DFT results

According to HSE06, KLiPO3F·H2O [P21/c] has a calculated bandgap energy of 7.0 eV.
According to HSE06, Li4RhF7 [F-43m] has a calculated bandgap energy of 4.3 eV.
According to HSE06, BaMg3Sn2 [C2/m] has a calculated bandgap energy of 0.0 eV.
At the HSE06 level, C12H16Cd5Cl2N28O2 [P-1] shows a calculated bandgap energy of 4.6 eV.
At the HSE06 level, YSbO2S [P21/m] shows a calculated bandgap energy of 2.8 eV.
At the HSE06 level, Ra2PuN3 [Cmcm] shows a calculated bandgap energy of 0.9 eV.
At the HSE06 level, Rb2Np3RuO12 [R-3m] shows a calculated bandgap energy of 1.4 eV.
At the HSE06 level, Li2CaSiS4 [I-42m] shows a calculated bandgap energy of 3.7 eV.
According to HSE06, Cs2AgBiBr6 [Fm-3m] has a calculated bandgap energy of 2.1 eV. When it is measured, the band gap is 1.9 eV (double perovskite).
According to r2SCAN, Zr3VRu4 [P4/mmm] has a calculated bandgap energy of 0.0 eV.
According to HSE06, RbCaZnBr5 [C2/c] has a calculated bandgap energy of 5.1 eV.
At the r²SCAN+rVV10 level, Tl2Pb2InBr7 [Imm2] shows a calculated bandgap energy of 2.5 eV.
According to HSE06, LiMgP [Pnma] has a calculated bandgap energy of 2.2 eV. Experimentally, LiMgP (F-43m) has a band gap of 2.43 eV (optical).
According to r2SCAN, Rh2Ir3 [I4/mmm] has a calculated bandgap energy of 0.0 eV.
According to HSE06, LaHfSbO6 [P-31c] has a calculated bandgap energy of 5.5 eV.
At the HSE06 level, Rb3Pa2USe6 [C2/m] shows a calculated bandgap energy of 0.0 eV.